Hf2SnN MAX phase | HSE06 hybrid DFT | volume 17 Å³ per atom
Mg2SiO4 (space group Cmc21), -1.2% biaxial strain in the (001) plane | DFT (PBEsol) | volume 9 Å³ per atom [measured: unstrained Mg2SiO4 (Pnma): volume 10.34 Å³/atom (296 K, diffraction)]
Mg2NiGa3 (space group Pmm2) | HSE06 hybrid DFT | volume 17 Å³ per atom
Ba2PdSe (space group R-3m) | MACE-MPA-0 (machine-learned potential) | volume 36 Å³ per atom
MoPt (space group Pmma), -2.4% biaxial strain in the (010) plane | DFT-LDA | volume 14 Å³ per atom
MgAl5 (space group P-62m) | AM05 | volume 17 Å³ per atom
Al5N4 (space group R-3m) | r2SCAN+D3(BJ)-ATM | volume 9 Å³ per atom
Ti2Zr2N (space group P4/mmm) | PET-MAD-S 1.6 (machine-learned potential) | volume 16 Å³ per atom
KB2AsO6 (space group R-3) | DFT (PBEsol) | volume 12 Å³ per atom
ScZr2MgN (space group P4/mmm) | DFT-LDA | volume 17 Å³ per atom
cubic GaSb, +2% biaxial strain in the (001) plane | DFT (PBEsol) | volume 29 Å³ per atom
Zr2RuIn (space group P4/mmm), at 4 GPa | TPSS | volume 19 Å³ per atom